| Crystal | Symmetry | Case | Theory | Remark | Result | experiment |
|---|---|---|---|---|---|---|
| low cristobalite (silica) | - | - | PBE+D3(BJ) | doubtful: it includes the strain energy of another functional's geometry | structural energy difference relative to the C2/c form 6.71 meV/atom | - |
| Mo | Fm-3m | - | WC+SOC | - | theoretical band-gap energy 0.0 eV | Mo (Im-3m): band gap = 0 eV (a metal, no gap) |
| Ta3VO10 | Pm | -0.75% biaxial strain in the (100) plane | r2SCAN | - | V/N 13 Å³ per atom | - |
| rutile cobalt(II) fluoride | - | - | PBEsol | - | elastic constant C44 37.39 GPa; maximum local spin moment 2.682 μB; Poisson's ratio from the Hill-averaged bulk and shear moduli 0.360 | ordered moment = 2.57 μB (for Co, at a low temperature), Poisson's ratio = 0.347 (rutile, 298 K, Hill average from single-crystal elastic constants, ultrasonic pulse) |
| LiNbO2 | P63/mmc | - | SevenNet-l3i5 (machine-learned potential) | - | V/N 10 Å³ per atom | volume = 9.66 Å³/atom (diffraction) |
| ilmenite-type sodium niobate | R-3 | - | HSE06@PBE | - | theoretical band-gap energy 6.0 eV | NaNbO3 (Pbcm): band gap = 3.4 eV (photoconductivity) |
| Nb2Cr2CN | P4mm | -1.5% biaxial strain in the (001) plane | SCAN | - | DOS near E_F (about ±0.2 eV) 0.354 states/eV per atom | - |
| Hf2ZrTiO8 | P-42m | -2.4% biaxial strain in the (001) plane | PW91 | - | V/N 11 Å³ per atom | - |
| TiWTa2 | C2/c | - | PET-OMAD-S (machine-learned potential) | - | G_VRH 29.99 GPa; E_Hill 85.18 GPa; frequency of the highest optical mode at Γ in the computed cell 237.2 cm-1; energy difference ΔE with respect to the C2/m arrangement having 44% dissimilar-atom pairs -0.171 meV/atom | - |
| Sc3GaAl2N6 | Amm2 | -2.4% biaxial strain in the (100) plane | r2SCAN | - | average electron effective mass 0.63 mₑ | - |
| GdHgPb | P63/mmc | - | PBE | doubtful | DOS near E_F (about ±0.2 eV) 0.921 states/eV per atom; spin polarisation of the electronic states near the Fermi level -63.74 % | - |
| antimony trisulfide | Pnma | -0.75% uniaxial strain along [010] | CHGNet 0.3.0+D3(BJ) (machine-learned potential) | - | V/N 22 Å³ per atom | unstrained Sb2S3 (Pnma): volume = 24.37 Å³/atom (diffraction) |